Simulation summary

According to r2SCAN, a zinc-for-indium substitution in monoclinic ordered In$_{0.5}$Ga$_{1.5}$NSb (C2, #5) (1 of 4 replaced) has a lattice constant a of 11.54 Å, a lattice constant b of 5.387 Å, a lattice constant c of 5.497 Å, a mean distance from the doped site to its 2 nearest neighbours of 2.075 Å and a change in volume per atom of -1.546 %. According to r²SCAN+D3(BJ), Se substituting for O (2-fold site) in CuSO3 (C2/m) (1 in 18) has a lattice constant a of 6.641 Å, a lattice constant b of 6.929 Å, a lattice constant c of 6.862 Å, a mean distance from the doped site to its nearest neighbour of 2.225 Å and a change in volume per atom of 7.403 %. At the r2SCAN level, a manganese-for-indium substitution in tetragonal InCuTe$_{2}$ (I$\bar{4}$2d, #122) (10% Mn substitution) shows a lattice constant a of 6.217 Å, a lattice constant c of 12.44 Å, a mean distance from the doped site to its 4 nearest neighbours of 2.725 Å and a change in volume per atom of -0.918 %. At the PBEsol level, orthorhombic CoGd$_{2}$BaO$_{5}$ (Immm, #71) shows a lattice constant a of 3.683 Å, a lattice constant b of 5.776 Å and a lattice constant c of 11.50 Å. In the lab, CoGd2BaO5 (Immm) shows a = 3.77, b = 5.86, c = 11.62 Å (diffraction, on the paper's own axes). According to r²SCAN+D3(BJ), monoclinic HfSSe (P2$_{1}$/m, #11) has a lattice constant a of 6.076 Å, a lattice constant b of 3.683 Å, a lattice constant c of 12.74 Å, a density of 6.744 g/cm³, a mean distance to the nearest neighbour of 2.567 Å and a β of the conventional cell of 90.83 °. At the r2SCAN level, monoclinic PdTi$_{10}$Sb$_{5}$ (C2, #5) shows a lattice constant a of 11.74 Å, a lattice constant b of 10.49 Å and a lattice constant c of 5.266 Å. At the r2SCAN level, a tungsten-for-vanadium substitution in hexagonal CoVSi (P6$_{3}$mc, #186) (1 of 12 replaced) shows a lattice constant a of 3.863 Å, a lattice constant c of 5.663 Å, a mean distance from the doped site to its 14 nearest neighbours of 2.700 Å and a change in volume per atom of 0.432 %. At the PBEsol level, a gadolinium-for-hafnium substitution in cotunnite HfO$_{2}$ (12.5% Gd substitution) shows a lattice constant a of 5.580 Å, a lattice constant b of 3.329 Å, a lattice constant c of 6.512 Å, a mean distance from the doped site to its 9 nearest neighbours of 2.372 Å and a change in volume per atom of 2.977 %.